DFT results

| Crystal | Symmetry | Case | measured | Functional | Remark | Result |
|---|---|---|---|---|---|---|
| HgWO4 | I41/a, tetragonal | - | HgWO4 (C2/c): formation enthalpy -937 kJ/mol (298 K) | r2SCANh | - | E_f -1.6 eV atom⁻¹ |
| LiBe2(BO3)F2 | C2, monoclinic | - | - | DFT-HSE06 | - | calculated bandgap 7.5 eV |
| KNaLiP | F-43m | - | - | derived from G0W0 with the Wannier-Mott model (from r2SCAN) | - | calculated distance of the optical gap E_opt from 3.1 eV 0.22 eV |
| Li2B2S5 | Cmcm, orthorhombic | - | - | DFT-r2SCAN | - | incompressibility 21 GPa |
| Na2CuAs | Cmcm, orthorhombic | - | - | r2SCAN+rVV10 | - | calculated bandgap 0.8 eV |
| AgMoF8 | P31c, trigonal | - | - | r2SCAN+U | - | volume 16 Å3/atom |
| SrTiGe | P4/nmm | - | - | DFT-PBE | - | largest local moment 0.30 μB; volume magnetization μ0M 0.00 T; magnitude of the spin polarisation P at the Fermi energy 0.0 %; lowest energy among non-FM spin configurations, referenced to FM -1 meV per magnetic atom |
| K2CoMnS4 | P2/m, monoclinic | - | - | DFT-r2SCAN | - | largest local moment 3.71 μB; volume magnetization μ0M 0.00 T; magnitude of the spin polarisation P at the Fermi energy 0.0 %; lowest energy among non-FM spin configurations, referenced to FM -35 meV per magnetic atom |
| B3 LiCl | - | - | LiCl (Fm-3m): density 2.1 g/cm³ (given as relative density); LiCl (rock-salt, Fm-3m): band gap 9.5 eV (approximate) | r2SCAN0 | - | calculated Eg (direct) 8.50 eV; density 1.74 g/cm3; ΔE vs. competing phases 5 meV per atom |
| LaIn3 | Pm-3m | - | - | DFT-r2SCAN | - | volume 27 Å3/atom |
| Li2CuO2 | C2/m, monoclinic | - | Li2CuO2 (Immm): saturation moment per atom 0.198 μB (single crystal, in a saturating field, 1.45 K, pulsed-field magnetization to 60 T) | DFT-r2SCAN | - | total magnetic moment per atom 0.0 Bohr magnetons per atom |
| Ba2TeCl3 | I4/mmm | - | - | r2SCAN+rVV10 | - | E_f -2.6 eV atom⁻¹ |
| corundum-type Co2O3 | - | - | Co2O3 (phase not stated): density 5.18 g/cm³ (given as specific gravity) | r2SCAN+U | - | density 6.49 g/cm3; ΔE vs. competing phases 43 meV per atom |
| NaSc(CO3)2 | R-3, rhombohedral | non-spin-polarized | - | DFT-r2SCAN | - | E_f -2.2 eV atom⁻¹ |
| CsGaO2 | Ima2, orthorhombic | non-spin-polarized | - | r2SCAN+U | - | E_f -2.1 eV atom⁻¹ |
| KAg3TiTe4 | P-43m, cubic | - | - | DFT-HSE06 | - | calculated Eg (direct) 2.24 eV |
| Li4NiFe3O8 | P2/m, monoclinic | - | - | DFT-r2SCAN | - | density 4.52 g/cm3; cohesive energy 4.77 eV atom⁻¹ |
| NaRhAs | Cmcm, orthorhombic | - | - | DFT-r2SCAN | - | total magnetic moment per atom 0.0 Bohr magnetons per atom |
| BiBO3 | P213 | - | - | DFT-HSE06 | - | total magnetic moment per atom 0.0 Bohr magnetons per atom |
| UAuSb2 | P4/nmm, tetragonal | - | saturation moment per atom 0.2 μB (1.9 K, spontaneous magnetization) | DFT-r2SCAN | the magnetic order is undecided | total magnetic moment per atom 0.7 Bohr magnetons per atom |
| GdGaAl | P-6m2, hexagonal | compare: mixture | - | DFT-PBE | - | equilibrium volume V0 (GGA-PBE) 21.23 Å3/atom; energy of formation calculated with the PBE functional -0.570 eV atom⁻¹; max. atomic moment μ_max (PBE) 7.04 μB |
| Zr2SbSe5I | C2/m, monoclinic | non-spin-polarized | - | r2SCAN+rVV10 | - | E_f -1.1 eV atom⁻¹ |
| rhombohedral Bi2Te3 | - | - | - | HSE06 with spin-orbit coupling | - | minimum direct gap minus fundamental gap from HSE06 with spin-orbit coupling 0.11 eV; HSE06 band gap reduction due to spin-orbit coupling 0.77 eV |
| rock-salt EuS | - | - | - | r2SCAN+U, with Eu²⁺ and U = 5 eV | - | bottom of the unoccupied 4f states (r2SCAN+U) 11.2 eV; position of the highest occupied 4f level (r2SCAN+U) 1.0 eV |
| CsBaLaWO6 | R3, rhombohedral | - | - | DFT-r2SCAN | - | E_f -2.9 eV atom⁻¹ |
| CsCrBr2Cl2 | C2/c | - | - | DFT-PBE | - | density 2.79 g/cm3; ΔE vs. competing phases 42 meV per atom; cohesive energy 3.06 eV atom⁻¹ |
| NiCr2GeO6 | R3, rhombohedral | - | - | r2SCAN+U | - | volume 10 Å3/atom |
| BiSeBr | Pnma, orthorhombic | - | - | vdW-DF3-opt2 | - | volume 30 Å3/atom |
| Ni2PdCl6 | P-3m1 | - | - | DFT-HSE06 | - | total magnetic moment per atom 0.2 Bohr magnetons per atom |
| orthorhombic La2TiO5 | - | - | - | DFT-r2SCAN | - | E_f -3.7 eV atom⁻¹ |
| P3O5F3 | Cm, monoclinic | - | - | r2SCAN+D4 | - | density 2.23 g/cm3; ΔE vs. competing phases 53 meV per atom |
| CsBiHgTe3 | Cmcm, orthorhombic | - | - | r2SCAN+rVV10 | - | volume 37 Å3/atom |